Computed values

Within r2SCAN+rVV10, RaThBr$_6$ in C2/m is found to have a calculated bandgap of 3.5 eV.
Within DFT (r2SCAN), TaNb2ReOs2 in P-3m1 is found to have a V/N of 16 Å³/atom.
Within r2SCAN+rVV10, LiGaTc$_2$O$_6$ in R3 is found to have a V/N of 10 Å³/atom.
Within r2SCAN+rVV10, quaternary Heusler MnFeCoSi is found to have a largest atom-resolved magnetic moment of 2.80 μB, a spontaneous magnetization of 1.09 T, an abs((N_↑ − N_↓)/(N_↑ + N_↓)) at E$_F$ of 99 % and an energy of the lowest non-ferromagnetic order relative to the ferromagnetic state of 65 meV per magnetic atom. In the lab, MnFeCoSi (F-43m) shows an ordered moment of 2.22 μB (polycrystal, for Mn, 295 K, XMCD sum rules) and a saturation moment per atom of 0.8825 μB (single crystal, 50 K, magnetometry).